| Formula | Space group | System | Theory | Result | experiment |
|---|---|---|---|---|---|
| Li<sub>2</sub>AgPb | F-43m | - | GGA-PBEsol | volumetric mass density 7.545 g/cc; ⟨d<sub>NN</sub>⟩ 2.865 Å; a 6.616 Å; mean bond length between the Pb site and its 8 nearest neighbours 2.865 Å | a = 6.678 Å (Li2EX series) |
| ordered Sc<sub>0.5</sub>Al<sub>0.5</sub>N | P3m1 | -1.2% biaxial strain in the (0001) plane | PET-OMAD-S (machine-learned potential) | V/N 12 Å³ per atom | - |
| hexagonal close-packed zirconium | - | at 6 GPa | PET-OMAD-S (machine-learned potential) | V/N 21 Å³ per atom | Zr (P63/mmc) at ambient pressure: volume 23.28 Å³/atom (diffraction) |
| Ni<sub>3</sub>Hf<sub>2</sub>S<sub>2</sub> | R-3m | - | r²SCAN | N(E) within ~0.2 eV of E<sub>F</sub> 0.593 states/eV per atom; G<sub>Hill</sub> 62.37 GPa; VRH-averaged elastic modulus E 163.9 GPa; elastic tensor component C<sub>11</sub> 205.6 GPa; elastic tensor component C<sub>12</sub> 92.35 GPa; elastic tensor component C<sub>13</sub> 116.0 GPa | - |
| zinc-blende CdTe | F-43m | +3.6% biaxial strain in the (001) plane, other dimensions held | GGA-PBE | CBM effective mass 0.04 m_0 | unstrained CdTe (zincblende, F-43m): electron mass 0.11 m_e (300 K) |
| NbAl<sub>2</sub> | P6/mmm | - | r²SCAN | N(E) within ~0.2 eV of E<sub>F</sub> 0.597 states/eV per atom; average v<sub>F</sub> 4.328 10⁵ m/s; direction-averaged ω<sub>p</sub> 4.784 eV; in-plane Drude plasma frequency 4.688 eV; free-carrier plasma energy in the c direction 4.972 eV; product of resistivity and electron mean free path, averaged over directions 11.37 10⁻¹⁶ Ω m² | - |
| wurtzite copper(I) iodide | P6<sub>3</sub>mc | - | revTPSS | computed smallest direct gap 1.494 eV | CuI (F-43m): band gap 3.0 eV |
| strontium hexaboride | Pm-3m | - | GGA-PBEsol | G<sub>Hill</sub> 111.8 GPa; VRH-averaged elastic modulus E 269.4 GPa; elastic tensor component C<sub>11</sub> 427.1 GPa; elastic tensor component C<sub>12</sub> 14.56 GPa; elastic tensor component C<sub>44</sub> 72.32 GPa; Hill-averaged Poisson ratio 0.205 | - |